DFT results

1T-PtSe2 (P-3m1), at 2 GPa by PBE+D3(BJ) -> volume 19.2 A^3/atom [experiment: PtSe2 (P-3m1) at ambient pressure: volume = 20.18 Å³/atom (diffraction)]
ordered Zn0.25Cd0.75S (Cm), +3% uniaxial strain along [001], other dimensions held by PBEsol -> average nearest-neighbor distance 2.444 Å, minimum first-shell coordination distance d_min of S 2.363 Å, longest S bond length in the first coordination shell 2.582 Å
LiCuO (I4/mmm) by PBEsol -> volume 11.1 A^3/atom [experiment: volume = 11.50 Å³/atom (diffraction)]
NaCl-type SnSe, +1% biaxial strain in the (001) plane by PET-OMat-S (machine-learned potential) -> volume 28.3 A^3/atom [experiment: unstrained SnSe (Fm-3m): volume = 27.27 Å³/atom (diffraction)]
ordered W0.25Mo0.75Se0.5Te1.5 (Imm2) by rVV10 (remark: doubtful) -> hole effective mass mh* harmonically averaged over directions 1.335 m_e
Mn3W2Si (P6_3/mmc), spins ferromagnetic by r2SCAN -> theoretical band gap 0.00 eV
ordered Rb0.5K1.5Se (P6/mmm) by PBEsol -> volume 39.6 A^3/atom
GaInMg3O6 (R3m), -4.5% uniaxial strain along [0001], other dimensions held by r2SCAN -> theoretical direct gap Eg,dir 2.757 eV